GGA-PBEsol run on ZrHf2S [Cmcm] finished: volume = 18.4 Å³ per atom
HSE run on CuAu7 [I4/mmm] finished: volume = 16.9 Å³ per atom
HSE run on Pb6SSeTe4 [Cm] finished: volume = 32.6 Å³ per atom
MS-PBEl run on ZrNi2As2 [I4/mmm] finished: volume = 14.8 Å³ per atom
PET-OMat-S (machine-learned potential) run on SrCa4Ag5 [P4/mmm], -1% biaxial strain in the (001) plane finished: volume = 26.5 Å³ per atom
SevenNet-l3i5 (machine-learned potential) run on CuCaAs [P63/mmc] finished: volume = 20.1 Å³ per atom
r²SCAN+D3(BJ)-ATM run on C7H5F2NO [P21], at 2 gigapascals finished: volume = 8.8 Å³ per atom; vs experiment: C7H5F2NO (P21) at ambient pressure: volume = 10.34 Å³/atom (123 K, diffraction)
PET-OMat-S (machine-learned potential) run on Ag2CaBaAs2 [P-3m1], uniaxial strain ∥ [11-20]: +0.75% finished: volume = 25.5 Å³ per atom
GGA-PBEsol run on zinc telluride (ZnTe) [P63/mmc] finished: volume = 28.1 Å³ per atom; vs experiment: ZnTe (F-43m): volume = 28.22 Å³/atom (diffraction)
OFR2 run on Al2Au2CaSr [P-3m1] finished: volume = 23.1 Å³ per atom
BEEF-vdW run on Bi4AuPd5 [Immm], at 2 gigapascals finished: volume = 22.0 Å³ per atom
r²SCAN run on Ga3Pd2RhLa3 [P-62m] finished: volume = 21.4 Å³ per atom
GGA-PBEsol run on Sr3In2Cu2O5Se2 [I4/mmm] finished: volume = 16.4 Å³ per atom
r²SCAN+SOC run on Cr7Ta [I4/mmm], at 6 gigapascals finished: volume = 11.9 Å³ per atom
GGA-PBEsol run on MoW4N5 [P-6m2], biaxially strained by -1.5% in the (11-20) plane finished: volume = 9.9 Å³ per atom
PET-OMAD-S (machine-learned potential) run on titanium monosulphide (TiS) [P-6m2], biaxially strained by +2.4% in the (11-20) plane finished: volume = 14.8 Å³ per atom; vs experiment: unstrained TiS (R-3m): volume = 14.86 Å³/atom (diffraction)
GGA-PBEsol run on GaPtLaO6 [P312] finished: volume = 13.2 Å³ per atom
EAM (force field) run on Fe3Al [Fm-3m], +2% biaxial strain in the (111) plane finished: volume = 12.9 Å³ per atom
BEEF-vdW run on HfPdCu [I4mm] finished: volume = 16.5 Å³ per atom
LDA run on elemental selenium (Se) [P42/mnm], at 4 gigapascals finished: volume = 20.7 Å³ per atom; vs experiment: Se (P21/c) at ambient pressure: volume = 30.13 Å³/atom (diffraction)
PET-OMat-S+D3(BJ) (machine-learned potential) run on SnHfS4 [P-3m1] finished: volume = 22.1 Å³ per atom
r²SCAN run on In3PdIrHf3 [P-6], biaxially strained by +1% in the (11-20) plane finished: volume = 20.1 Å³ per atom
r²SCAN run on RuTa8 [I4/mmm] finished: volume = 17.5 Å³ per atom
r²SCAN run on In5RuHf [P4/mmm] finished: volume = 21.5 Å³ per atom
GGA-PBEsol run on IrCsS2 [R3m] finished: volume = 21.8 Å³ per atom
r²SCAN+rVV10 run on MgS [Cmcm] finished: volume = 20.0 Å³ per atom; vs experiment: MgS (Fm-3m): volume = 17.61 Å³/atom (diffraction)
r²SCAN run on CeSeF [P63/mmc] finished: volume = 20.4 Å³ per atom
PET-MAD-S 1.6 (machine-learned potential) run on foordite (tin niobate) finished: volume = 13.0 Å³ per atom; vs experiment: volume = 12.87 Å³/atom (diffraction)
PET-OMat-S+D3(BJ) (machine-learned potential) run on α-CF4 [C2/c], at 1 GPa finished: volume = 12.4 Å³ per atom; vs experiment: CF4 (C2/c) at ambient pressure: volume = 13.32 Å³/atom (diffraction)
SevenNet-l3i5 (machine-learned potential) run on MnW2Ti [P4/nmm], biaxially strained by -1.2% in the (001) plane finished: volume = 14.8 Å³ per atom
PET-MAD-S 1.6 (machine-learned potential) run on WNbNaO6 [P-421m], biaxially strained by -1% in the (001) plane finished: volume = 12.3 Å³ per atom
rev-vdW-DF2 run on SiSeS [Pbcm], ordered, space group Pbcm, 67% unlike pairs finished: volume = 26.0 Å³ per atom